Simulation summary

* Zr5Pb3 [P63/mcm]: DFT-PBEsol volume 23 Å³/atom; vs expt.: volume = 23.04 Å³/atom (diffraction)
* B20 osmium monosilicide, on the r2SCAN structure: CAM-B3LYP computed band gap 3.7 eV; vs expt.: band gap = 0.34 eV (cubic FeSi type, 300 K)
* tetragonal YAu₂ [#139]: r2SCANh volume 21 Å³/atom
* nantokite (copper(I) chloride), on the r2SCAN structure: LC-ωPBE computed band gap 7.6 eV; vs expt.: band gap = 3.3 eV (at the zone centre)
* hexagonal Mn₃Ge [#194]: r2SCAN+D3 energy of formation -0.1 eV/atom
* FeGa3 [P42/mnm]: DFT (LDA) longitudinal speed of sound 5.61 km/s, transverse speed of sound 3.25 km/s, Debye temperature 433 K; vs expt.: Debye temperature = 382 K (single crystal, calorimetric, T^3 term of heat capacity below 3 K)
* hcp cobalt: B3LYP volume 11 Å³/atom; vs expt.: volume = 11.07 Å³/atom (diffraction)
* Nb₂AlC MAX phase: HSEsol isotropic shear modulus 129 GPa, isotropic Young's modulus 315 GPa, isotropic Poisson's ratio 0.225, elastic constant C11 342 GPa, elastic constant C12 102 GPa, elastic constant C13 126 GPa; vs expt.: shear modulus = 117 GPa, Young's modulus = 294 GPa (polycrystal), Poisson's ratio = 0.21 (polycrystal, ultrasonic speeds of sound)
* rhombohedral bismuth [#166]: rev-vdW-DF2 bulk modulus 34 GPa; vs expt.: bulk modulus = 31.5 GPa (I)
* NaYTe4O10 [P42/nbc]: BLYP energy of formation -1.6 eV/atom
* monoclinic CsBa₂SnS₄Cl [#14]: HSEsol computed band gap 3.8 eV; vs expt.: CsBa2SnS4Cl (α, monoclinic): band gap = 2.6 eV
* rhombohedral praseodymium aluminate (PrAlO₃) [#167]: r2SCAN0 lattice constant a 5.321 Å, lattice constant c 12.925 Å; vs expt.: a = 5.334, c = 12.97 Å